formula; space group; theory; result; observed
orthorhombic La4Rh8P9; Cmcm; DFT (r2SCAN); volume 17.1 Å^3/atom; volume = 16.94 Å³/atom (293 K, diffraction)
monoclinic Zr3Ga3Al; C2/m; DFT (r2SCAN); "L* value 74; CIE 1976 a* coordinate 0.00; b* coordinate in CIELAB colour space 2; C* (CIELAB color) 2"; -
RhPd2Zn3; P4/mmm; DFT (r2SCAN); "R(450 nm) 48 %; R(550 nm) 58 %; R(633 nm) 58 %; R(650 nm) 59 %"; -
monoclinic Sc6Ge2SiTe3; C2/m; DFT (r2SCAN); density of states at the Fermi level with spin-orbit coupling 0.14 per eV per atom; -
SnF4; I41/amd; DFT (r2SCAN); valence-band separation Ev1 − Ev2 0.00 eV; -
tetragonal Li2EuGeSe4; I-42m; DFT (r2SCAN); "single-crystal elastic constant C11 74.2 GPa; single-crystal elastic constant C12 23.0 GPa; single-crystal elastic constant C13 25.9 GPa; single-crystal elastic constant C33 48.4 GPa; single-crystal elastic constant C44 22.5 GPa; single-crystal elastic constant C66 23.5 GPa"; -
triclinic C14H17NO2S3; P-1; r²SCAN+rVV10; "average Bader volume of C 9.5 Å³; average Bader volume of H 6.6 Å³; average Bader volume of O 17.3 Å³; average Bader volume of N 11.2 Å³; average Bader volume of S 20.7 Å³"; -
Zr3BN; Cmcm; DFT (r2SCAN); "minimum Zr–N interatomic distance 2.25 Å; minimum Zr–B interatomic distance 2.43 Å"; -
rhombohedral ScSbSe3; R3m; hybrid DFT (HSE06); "theoretical smallest direct gap 1.24 eV; theoretical band gap in the presence of spin-orbit coupling 0.98 eV; theoretical smallest direct gap including spin–orbit coupling (SOC) 0.98 eV"; -
hexagonal MgNiAl9; P63/mmc; DFT (r2SCAN); "real dielectric function ε1(633 nm) -18; Im(ε) at 633 nm 39"; -
LuRhF7; P21; DFT (r2SCAN); "spin splitting between the valence band edges 0.27 eV; opposite-spin conduction band edge above the CBM 1.96 eV"; -
BaSr4Ir; C2/m; DFT (r2SCAN); density of states at the Fermi level with spin-orbit coupling 0.64 per eV per atom; -